| Formula | Symmetry | Case | Method | Result | experiment |
|---|---|---|---|---|---|
| monoclinic C4H4Cl2HgN2O | #14 | - | r2SCAN+D3(BJ) | calculated smallest direct gap 3.403 eV | - |
| tetragonal Na1 Nb1 O3 | #99 | shear strain of +5.4% between the [001] and [110] directions | TASK | calculated smallest direct gap 3.872 eV | unstrained Na1 Nb1 O3 (Pbcm): smallest direct gap 4.45 eV (295 K, spectroscopic ellipsometry) |
| monoclinic Ge1 O8 Pb1 Zn4 | #12 | - | DFT-PBEsol | calculated smallest direct gap 0.417 eV | - |
| ScAl6GaN8 | P3m1 | +1.2% uniaxial strain along [0001] | hybrid DFT (HSE06) | calculated smallest direct gap 4.289 eV; median energy of the optical transitions 9.675 eV | - |
| monoclinic Ca2 Ge4 S3 Se3 | #10 | at the lattice parameters of Ca2Sn4Se3S3 | hybrid DFT (HSE06) | calculated smallest direct gap 1.117 eV; hole mass (harmonic mean over directions) 0.277 m_e | - |
| triclinic F8 O2 Pb1 Ta2 | #2 | - | hybrid DFT (HSE06) | calculated smallest direct gap 6.074 eV | - |
| In2Al5As4P3 | R3m | at 2 GPa | DFT (LDA) | calculated smallest direct gap 1.186 eV | - |
| SnSe2 | R-3m | - | sX-LDA | calculated smallest direct gap 0.927 eV | SnSe2 (phase not stated): smallest direct gap 1.97 eV (single crystal, 77 K, allowed direct transitions, n-type, optical absorption) |
| tetragonal Ba2 Cd1 F2 Se2 | #115 | - | DFT-PBEsol | calculated smallest direct gap 1.892 eV | - |
| GaAl6BN8 | P3m1 | on the lattice of InAl6BN8 | DFT (LDA) | calculated smallest direct gap 3.310 eV | - |
| tetragonal Cu2 Ga1 In1 S4 | #121 | pressure: 6 GPa | TASK | calculated smallest direct gap 1.412 eV | - |
| rhombohedral Al1 Au2 Ga1 O4 | #166 | at the lattice parameters of Ag2AlGaO4 | HSE12s | calculated smallest direct gap 2.728 eV; shear modulus (Hill average) 75.25 GPa; Young's modulus (Hill average) 200.1 GPa; elastic constant C11 317.2 GPa; elastic constant C12 113.4 GPa; elastic constant C13 105.1 GPa | - |
| KAu2P | I-42d | +1.5% biaxial strain in the (001) plane, other dimensions held | DFT-PBEsol | calculated smallest direct gap 0.655 eV | - |
| orthorhombic Ge1 Li8 O8 Sn1 | #38 | - | GW (G0W0 from r2SCAN) | calculated smallest direct gap 5.993 eV; median energy of the optical transitions 12.70 eV | - |
| monoclinic As2 Bi1 P1 Se2 Te4 | #6 | - | hybrid DFT (HSE06) | calculated smallest direct gap 0.517 eV | - |
| monoclinic Al1 Au2 La1 O4 | #12 | - | evGW0@PBEsol | calculated smallest direct gap 2.545 eV | - |